Computed values

HSE predicts that GaIn₃S₂Te₂ (space group F222) has a computed band gap of 0.4 eV.
GGA-PBEsol gives the Pd-Mn compound Pd₈Mn (space group I4/mmm) (spins alternating (001) planes) an average volume per atom of 14 Å³/atom.
PET-MAD-S 1.6 (machine-learned potential) predicts that Ba₂O₆SbTl (space group Fm3̄m) (-3% biaxial strain in the (001) plane) has a strain-induced change in total energy of 23.22 meV atom⁻¹ and an average in-plane stress (tensile positive) of -8.945 GPa.
r²SCAN predicts that the Mo-Co-Al compound Mo₂Co₂Al (space group Immm) (on the lattice of Ti2Co2Al) has a density of states within about 0.2 eV of the Fermi energy of 0.905 states/eV per atom.
HSE gives Ba4Mg4AlGa3 (space group I4mm) (-0.75% uniaxial strain along [110]) a computed band gap of 0.0 eV.
GGA-PBEsol predicts that Fe3Sn (space group P63/mmc) (+1% biaxial strain in the (10-10) plane, other dimensions held) has a density of states within about 0.2 eV of the Fermi energy of 0.654 states/eV per atom, a spin polarisation near the Fermi level of -4.81 %, a max. atomic spin moment ms of 2.279 μB, a strain-induced change in total energy of 3.068 meV atom⁻¹ and an average in-plane stress (tensile positive) of 3.514 GPa. In the lab, unstrained Fe3Sn (P63/mmc) shows an ordered moment of 2.27 μB (single crystal, for Fe, 2 K, SQUID saturation magnetisation per Fe).
r²SCAN gives Ge₃Sn₄ (space group C2/m) an average volume per atom of 25 Å³/atom.
GGA-PBEsol gives BeHg3S2Te2 (space group R3m) an average volume per atom of 27 Å³/atom.
GGA-PBEsol predicts that M'-type O₄TaY (+1.2% shear strain between [010] and [001]) has a directionally averaged hole effective mass (harmonic mean) of 1.834 m0, a strain-induced change in total energy of 0.342 meV atom⁻¹ and a τ of 0.755 GPa.
GGA-PBEsol predicts that N₂Na₂Si (space group C2/m) (on the lattice of Na2CN2) (remark: doubtful) has a directionally averaged hole effective mass (harmonic mean) of 1.438 m0.
GGA-PBEsol predicts that Hf2WCr2Mo (space group C2/m) (remark: doubtful: it includes the strain energy of another functional's geometry) has a formation energy per atom of -0.1 eV atom⁻¹.
r²SCAN predicts that PbSb2O6-type NiO₆Sb₂ (at 3 GPa) has a max. atomic spin moment ms of 1.712 μB. In experiments on NiO6Sb2 (P42/mnm) at ambient pressure, the ordered moment is 1.6 μB (for Ni, 1.5 K, neutron powder diffraction).